First-principles data

[GGA-PBEsol] InAlN2 [No. 156]: elastic constant C33 = 333.1 GPa, elastic constant C44 = 62.37 GPa
[GGA-PBE] GeSc2Se2Te2 [No. 44] (remark: doubtful: it includes the strain energy of another functional's geometry): formation energy = -0.95 eV/atom
[GGA-PBEsol] InAlSb2 [No. 115], +1% strain along [100], no Poisson relaxation: lowest optical phonon at the zone centre (negative if imaginary) = 48.51 cm⁻¹
[DFT-LDA] CoPdCuIn [No. 216] (remark: doubtful): magnetic moment = 0.16 μB/atom
[GGA-PBE] InS (indium monosulfide), 2D slab, +4.5% uniaxial strain along the shortest lattice vector: electron affinity = 4.90 eV
[PET-MAD-S 1.6 (machine-learned potential)] Ga2NAs [No. 160]: volume = 17.2 Å³/atom
[PBE0@PBE] GeSiO4 [I41/a], on the lattice of ZrSiO4: computed band gap = 2.91 eV
[WC] CsBr (cesium bromide) [No. 225], using the RbBr cell parameters: computed band gap = 4.69 eV [measured: unstrained CsBr (Pm-3m): band gap = 7.3 eV]
[r²SCAN] MgZnO2 [R3m]: computed band gap = 1.99 eV [measured: Mg0.5Zn0.5O (alloy): band gap = 4.5 eV (film, metastable solid solution)]
[DFT-LDA] AuCuSn2 [No. 148], biaxial ε_∥ = -1%, (0001) plane: strain normal to the (0001) plane = 0.889 %
[PBE+U] Cd2AsVO6 [No. 36]: largest spin moment on one atom = 1.870 μB
[GGA-PBEsol] AgAlS2 (silver aluminium sulfide) [No. 156], uniaxial [1-100] strain of +1%: energy relative to the unstrained cell = 0.581 meV/atom, uniaxial stress, positive in tension = 1.026 GPa
[GGA-PBEsol] AlMo3 [No. 166]: density of states within about 0.2 eV of the Fermi level = 0.833 states/eV per atom, mean Fermi velocity = 4.230 10⁵ m/s
[GGA-PBE] SrCaTi2O6 [No. 123], using the SrCaZr2O6 cell parameters (remark: doubtful): electron effective mass = 0.68 m_e
[HSE] Ba2TiSnO6 [No. 38], uniaxial [100] strain of +0.8%: computed smallest direct gap = 4.122 eV
[Tersoff (force field)] GeSi6 [No. 160], under biaxial strain of +2% in the (0001) plane, other dimensions fixed: energy relative to the unstrained cell = 11.40 meV/atom, mean in-plane stress, positive in tension = 4.309 GPa